DFT results

Calculations on L12 Cu₃Au with DFT-PBE yield a volume per atom of 13.5 Å^3/atom. Measurements on it find a volume of 13.08 Å³/atom (diffraction).
Calculations on Si₂GeSn in R3m, rhombohedral (+0.8% uniaxial strain along [1-100]) with PET-MAD-S 1.6 (machine-learned potential) yield a volume per atom of 24.5 Å^3/atom.
Calculations on AuNi₃ in Imm2, orthorhombic (+1% biaxial strain in the (010) plane) with EAM (force field) yield a volume per atom of 12.7 Å^3/atom.
Calculations on WHf₃Si₈ in Amm2, orthorhombic with DFT-r2SCAN yield a volume per atom of 15.6 Å^3/atom.
With WC, we obtain for Co₃Fe in P4/mmm, tetragonal a volume per atom of 10.7 Å^3/atom.
Calculations on VAuO₂ in R-3m, rhombohedral with DFT-PBEsol (remark: doubtful) yield a volume per atom of 13.0 Å^3/atom.
Calculations on Zn₂Cd₂MgTe₅ in Imm2, orthorhombic (-1% biaxial strain in the (001) plane) with PET-OMAD-S (machine-learned potential) yield a volume per atom of 31.2 Å^3/atom.
With SevenNet-0 (machine-learned potential), we obtain for Cs₂FI in P4/mbm, tetragonal a volume per atom of 45.7 Å^3/atom.